| crystal | symmetry | functional | static dielectric constant κ | measured |
|---|---|---|---|---|
| lithium ditungstate | P-1 | r²SCAN | 9.3 | static permittivity 12.2 (polycrystal, 94.1% dense, microwave measurement at 9.8 GHz) |
| ordered In1.5Ga0.5O3 | Ia-3 | r²SCAN | 11.2 | - |
| InGeSe | R-3m | r2SCAN and r2SCAN+rVV10 | 11.6 | - |
| Co5Nb4As5 | I-4 | r²SCAN | 27.7 | - |
| Cu2ZnGeTe2S2 | C2 | r²SCAN | 14.3 | - |
| MnH2C6O4S | C2/c | r2SCAN+rVV10 and HSE06 | 4.6 | - |
| orthorhombic-I zirconium oxide | - | r²SCAN | 20.7 | ZrO2 (phase not stated): static permittivity 25 (approximate value) |
| zinc-blende beryllium polonide | - | r²SCAN | 9.7 | - |
| MnZrB2O6 | R-3 | r2SCAN+U and HSE06 | 13.2 | - |
| PdFeF6 | R-3 | r2SCAN+U and HSE06 | 6.9 | - |
| TiP2S6 | R3 | r2SCAN and r2SCAN+rVV10 | 12.1 | - |
| barium yttrium oxide | Cmcm | r²SCAN | 18.6 | - |
| SnYF7 | P21 | r²SCAN | 6.3 | - |
| KYTe2 | R-3m | r2SCAN and r2SCAN+rVV10 | 11.4 | - |
| Ti3Ni4Bi4 | I-42m | r²SCAN | 28.9 | - |
| Ca3SiO4Br2 | P-1 | r²SCAN | 12.4 | - |